Computed values

[r2SCAN meta-GGA] MnNi3Ge2 in P63/mmc: mean energy of a set of vacancies = 0.34 eV
[r2SCAN meta-GGA] BaPbSi2O6 in Cmcm: volume = 15.7 Å³ per atom [experimental value: volume = 15.51 Å³/atom (296 K, diffraction)]
[r2SCAN meta-GGA] VFeB in P-62m: largest atomic moment = 1.52 μB, magnetisation = 0.00 T, size of the spin polarisation at Fermi level = 0.00 %, lead of parallel spins over the best other order = -88 meV per magnetic atom
[revTPSS] Al₈Ge in I4/mmm: volume = 16.2 Å³ per atom
[r²SCAN+U+rVV10] SrLaFeTiO6 in F-43m: density = 5.92 g/cm³, energy above competing phases = 42 meV/atom
[r2SCAN meta-GGA] Ta4VSi3 in I4/mcm, (321) surface: surface energy = 2.62 J/m²
[r2SCAN meta-GGA] RhTi₃C₂ in P6₃/mmc: bulk modulus = 221 GPa
[r2SCAN meta-GGA] Co₄ZrSc₅ in P4/mmm: density = 5.33 g/cm³, energy above competing phases = 35 meV/atom, cohesive energy = 4.70 eV/atom, states at Fermi level = 0.49 per eV per atom
[r²SCAN, from the Fermi surface] Co₄Fe₅ in I4/mmm: mean plasma frequency = 6.62 eV
[DD-r²SCANH] CaAlO₄B in Ccc2: excess of the least direct gap over the band gap by DD-r2SCANH = 0.00 eV
[HSE06 hybrid DFT] MgZn3S4 in P-43m: calculated band gap = 3.58 eV [experimental value: Zn0.75Mg0.25S (alloy, P63mc): band gap = 3.95 eV (film, 300 K, optical transmission)]
[r²SCAN+rVV10] RhAsSe in P2₁3: net moment = 0.00 μB per atom
[r2SCAN meta-GGA] Pt₅Rh₇ in C2/m (remark: the magnetic order is undecided): largest atomic moment = 0.39 μB, magnetisation = 0.20 T, size of the spin polarisation at Fermi level = 17 %, lead of parallel spins over the best other order = 1 meV per magnetic atom
[r2SCAN meta-GGA] Ni2In3 in P-3m1: density = 8.72 g/cm³, cohesive energy = 3.52 eV/atom, states at Fermi level = 0.314 per eV per atom
[r²SCAN+rVV10] ordered GeTe₀.₈S₀.₂ in Imm2: volume = 25.8 Å³ per atom
[r²SCAN+rVV10] Ge2AsTe6 in C2/c: volume = 28.4 Å³ per atom
[r2SCAN meta-GGA] ZrHf₅N₆ in P3m1: energy of formation = -1.89 eV per atom
[r2SCAN meta-GGA] Ti5Al2 in C2/m, (112) surface: surface energy = 1.86 J/m²
[r2SCAN meta-GGA] Au₈Ag in I4/mmm: density = 17.76 g/cm³, energy above competing phases = -2 meV/atom, cohesive energy = 3.36 eV/atom, states at Fermi level = 0.26 per eV per atom
[r2SCAN meta-GGA] Na3SrMnN3 in R-3: largest atomic moment = 1.80 μB, magnetisation = 0.00 T, lead of parallel spins over the best other order = -84 meV per magnetic atom
[r2SCAN meta-GGA] Sm5Tl4 in I4/mmm (remark: 4f moments left out; the magnetic order is undecided): net moment = 0.24 μB per atom
[r2SCAN meta-GGA] double perovskite NbScBa₂O₆: volume = 14.0 Å³ per atom
[r²SCAN+rVV10] GaZnAgTe₃ in I4̄2d: bulk modulus = 50 GPa
[the study of a defect (r²SCAN, against HSE06's band edges, with one trapped carrier's self-interaction removed)] M'-type TaYO₄, gallium dopant on a tantalum site: defect's formation energy in mid-gap, under the growth that favours it = 0.71 eV
[r²SCAN+rVV10] Cd2ZnS3 in Cc: density = 4.66 g/cm³, energy above competing phases = 8 meV/atom, cohesive energy = 3.10 eV/atom
[HSEsol] SnCd₁₅Mg₈Se₁₆S₈ in P1: calculated band gap = 1.31 eV
[HSE06 hybrid DFT] Nb₃CuO₈ in C2/m: calculated least direct gap = 1.76 eV, calculated band gap with spin-orbit coupling = 1.74 eV [experimental value: Nb3CuO8 (P21/c): smallest direct gap = 1.45 eV (powder, optical absorption edge), band gap = 1.3 eV (300 K)]
[rev-vdW-DF2] MgSnF4 in C2: calculated least direct gap = 3.77 eV
[r2SCAN meta-GGA] Cu3AsSe3S in Cm, (20-1) surface: adsorption energy of whole H2O in r2SCAN = -0.51 eV
[r2SCAN meta-GGA] Ag2ZnSiO4 in Pc, (010) surface: ionization potential = 5.68 eV
[r²SCAN+rVV10] Mo₃N₂ in R3̄m: energy of formation = -0.48 eV per atom
[r2SCAN meta-GGA] ZrO2 in P42/nmc: net moment = 0.00 μB per atom